DFT results

Crystal & Space group & System & Method & Remark & Result & observed \\
\hline
GeHfO3 & Pm-3m, #221 & - & DFT (PBE) & - & volume per atom 13.9 Å³/atom & - \\
InScN2 & Pna21 & - & PET-MAD-S 1.6 (machine-learned potential) & - & bulk modulus K 133 GPa & - \\
GeSnO3 & Pm-3m, #221 & - & SevenNet-l3i5 (machine-learned potential) & - & Hill shear modulus 65.26 GPa; Young's modulus (Voigt–Reuss–Hill average) 173.9 GPa; elastic stiffness constant C11 294.8 GPa; elastic stiffness constant C12 111.8 GPa; elastic stiffness constant C44 51.91 GPa; Poisson's ratio from the Hill-averaged bulk and shear moduli 0.332 & - \\
cubic perovskite PbSnO3 & Pm-3m, #221 & - & DFT (PBE) & - & calculated Eg^dir 2.500 eV & PbSnO3 (Fd-3m): band gap 2.8 eV (powder, UV-vis diffuse reflectance) \\
MnCoC2O6 & R-3 & -1.5% biaxial strain in the (0001) plane & DFT (PBE) & doubtful & calculated Eg 0.31 eV & - \\
InBN2 & P3m1, #156 & - & r2SCAN meta-GGA & - & lowest q = 0 optical phonon frequency ν_opt (minus sign if imaginary) 119.5 cm⁻¹ & - \\
Ta3WN4 & Imm2, #44 & +2% biaxial strain in the (010) plane & SevenNet-l3i5 (machine-learned potential) & - & volume per atom 11.2 Å³/atom & - \\
GaAlO3 & P2_1, #4 & +0.75% uniaxial strain along [100] & DFT (PBE) & - & elastic strain energy 0.232 meV/atom; axial stress under uniaxial loading (tensile positive) 0.635 GPa & - \\
PtAgRhAl & Pmmm, #47 & - & DFT-LDA & - & volume per atom 14.4 Å³/atom & - \\
AlBiFe2O6 & R3, #146 & +1.5% uniaxial strain along [0001] & DFT (PBEsol) & - & electron effective mass m* 1.68 m₀ & - \\
LuInSi2O7 & C2, #5 & - & HSE06@PBE & - & calculated Eg^dir 5.141 eV & - \\
AlBN2 & P-6m2, #187 & - & HSE06@PBE & - & calculated Eg 3.85 eV & - \\
Sn2GeSiO8 & Cmm2 & -2.4% biaxial strain in the (010) plane & SevenNet-0 (machine-learned potential) & - & elastic strain energy 21.72 meV/atom; mean biaxial stress (tension positive) -14.39 GPa & - \\
Ba & Im-3m, #229 & - & revPBE & - & volume per atom 66.9 Å³/atom & volume 62.50 Å³/atom (5 K, diffraction) \\
MnFeNi2 & Imm2, #44 & +1.5% biaxial strain in the (001) plane & DFT (PBEsol) & - & length of lattice vector a 3.539 Å; b-axis length 3.539 Å; unit-cell edge length c 6.882 Å; density 8.792 g/cc; average nearest-neighbor distance 2.448 Å; shortest Mn nearest-neighbour distance 2.442 Å & - \\
ordered Ga0.625Al0.375N & P3m1, #156 & +0.5% uniaxial strain along [1-100] & PET-MAD-S 1.6 (machine-learned potential) & - & elastic strain energy 0.292 meV/atom; axial stress under uniaxial loading (tensile positive) 1.621 GPa & - \\
β-MoSi2 & P6_222, #180 & +1.6% uniaxial strain along [1-100] & PET-OMAD-S (machine-learned potential) & - & volume per atom 13.3 Å³/atom & unstrained MoSi2 (I4/mmm): volume 13.42 Å³/atom (diffraction) \\
24R-SiC & - & +3% biaxial strain in the (0001) plane, other dimensions held & GFN1-xTB (tight binding) & - & electron effective mass m* 0.62 m₀ & unstrained SiC (alpha, wurtzite, P63mc): electron mass 0.6 m_e (300 K) \\
GaPO4 & I-4 & - & BLYP & doubtful: it includes the strain energy of another functional's geometry & ΔEf -2.15 eV atom⁻¹ & GaPO4 (trigonal, P3121): formation enthalpy -1413 kJ/mol \\
ZnIn4SiN6 & Cm & - & rSCAN & doubtful: it includes the strain energy of another functional's geometry & ΔEf -0.31 eV atom⁻¹ & - \\
Mg2GeSiO6 & R3, #146 & -2.4% biaxial strain in the (0001) plane & rigid-ion Morse (force field) & - & elastic strain energy 17.85 meV/atom; mean biaxial stress (tension positive) -12.89 GPa & - \\
Bi2YAlO6 & P4/mmm, #123 & - & CHGNet 0.3.0 (machine-learned potential) & - & lowest q = 0 optical phonon frequency ν_opt (minus sign if imaginary) -315.9 cm⁻¹ & - \\
gamma-Fe & - & - & DFT (PBEsol) & not the ground state; doubtful & volume per atom 10.0 Å³/atom & volume 11.58 Å³/atom (diffraction) \\
TiNbRuAl & F-43m, #216 & at 5 GPa & DFT (PBE) & - & volume per atom 15.5 Å³/atom & - \\
AgCuAl2 & P3m1, #156 & - & MACE-MPA-0 (machine-learned potential) & - & elastic stiffness constant C44 27.52 GPa; Poisson's ratio from the Hill-averaged bulk and shear moduli 0.360; longitudinal acoustic velocity (polycrystalline average) 4.597 km/s; transverse acoustic velocity vT in polycrystalline form 2.150 km/s; elastic Debye temperature θD 289.1 K & - \\
bronze-phase TiO2 & - & - & DFT (PBE) & - & hole eff. mass (directional harmonic avg.) 3.708 m₀ & TiO2 (anatase, I41/amd): hole mass 0.8 m_e \\
Ga2InN3 & P-3m1, #164 & - & DFT (PBEsol) & - & calculated Eg 0.42 eV & - \\
Sc3RuC4 & Immm, #71 & -3% biaxial strain in the (001) plane, other dimensions held & DFT (PBEsol) & doubtful & elastic strain energy 33.30 meV/atom & - \\
frankdicksonite (BaF2) & - & -0.8% uniaxial strain along [111] & DFT-LDA & - & calculated Eg 6.32 eV & unstrained BaF2 (fluorite, Fm-3m): band gap 10.59 eV (low temperature) \\
wurtzite CdTe & P63mc & - & DFT (PBEsol) & - & elastic stiffness constant C33 69.98 GPa; elastic stiffness constant C44 11.44 GPa; Poisson's ratio from the Hill-averaged bulk and shear moduli 0.351; longitudinal acoustic velocity (polycrystalline average) 3.196 km/s; transverse acoustic velocity vT in polycrystalline form 1.532 km/s; elastic Debye temperature θD 157.8 K & CdTe (F-43m): Debye temperature 160 K (calorimetric, limit T to 0 K); CdTe (zincblende, F-43m): Poisson's ratio 0.41, longitudinal speed of sound 3.35 km/s, transverse speed of sound 1.7 km/s (300 K) \\
In2Ga2SeTe3 & Fmm2, #42 & at 3 GPa & DFT (PBEsol) & - & calculated Eg 0.00 eV & - \\
Ga2AlBAs4 & Pm, #6 & - & MACE-MPA-0 (machine-learned potential) & - & bulk modulus K 70 GPa & - \\